Calculated properties

At the HSE06 hybrid DFT level, rhombohedral Pb7STe6 (space group R-3m) shows a calculated smallest direct gap of 1.061 eV.

According to SCAN+rVV10, orthorhombic Ba2SnO4 (space group Fddd) has a formation energy of -2.56 eV/atom.

In experiments on CN6O (Pnma) at ambient pressure, the volume is 13.58 Å³/atom (150 K, diffraction). According to HSE06+D3(BJ), orthorhombic CN6O (space group Pnma) (under 2 GPa) has a volume of 12.0 Å³/atom.

At the TM level, TiRuSi (space group I4mm) shows a formation energy of -0.71 eV/atom.

At the r2SCAN meta-GGA level, AlN (space group F-43m) (+1.5% uniaxial strain along [111], other dimensions held) shows a mean distance to the nearest neighbour of 1.897 Å, a shortest distance from Al to its first shell of neighbours of 1.897 Å and a longest distance from Al to its first shell of neighbours of 1.910 Å.

At the PET-OMAD-S (machine-learned potential) level, trigonal SrLaPt2P2 (space group P-3m1) shows an elastic constant C44 of 39.27 GPa, a Poisson's ratio (Hill average) of 0.326, a longitudinal speed of sound in a polycrystal of 4.069 km/s, a transverse speed of sound in a polycrystal of 2.068 km/s and an elastic Debye temperature of 249.8 K.

According to r2SCAN meta-GGA, BeZn3Te4 (space group P-43m) (+1.5% biaxial strain in the (001) plane) has a lowest optical phonon at the zone centre (negative if imaginary) of 60.69 cm⁻¹, a mean electronic relative permittivity of 7.603, a long-wavelength refractive index (mean over directions) of 2.757 and a birefringence (extraordinary less ordinary index) of -0.032.

According to PET-OMat-S (machine-learned potential), rhombohedral Mg5Sn3Se8 (space group R-3m) has a volume of 23.8 Å³/atom.

According to DFT (PBEsol), rhombohedral Mg4SnSe2Te3 (space group R3m) ((0001) biaxial strain, ε = -2%) has an energy relative to the unstrained cell of 6.052 meV/atom and a mean in-plane stress, positive in tension of -2.014 GPa.

At the PET-OMat-S (machine-learned potential) level, Eu2Bi3 (space group Immm) shows a volume of 34.4 Å³/atom.

According to DFT (PBEsol), tetragonal PtNiCoAl3 (space group P4mm) has an elastic constant C33 of 226.0 GPa, an elastic constant C44 of 116.0 GPa, a Poisson's ratio (Hill average) of 0.325, a longitudinal speed of sound in a polycrystal of 5.759 km/s, a transverse speed of sound in a polycrystal of 2.929 km/s and an elastic Debye temperature of 422.0 K.

At the rev-vdW-DF2 level, trigonal Sc5FeSe6 (space group P-31m) (remark: not the ground state) shows a magnetic moment of 0.17 μB/atom.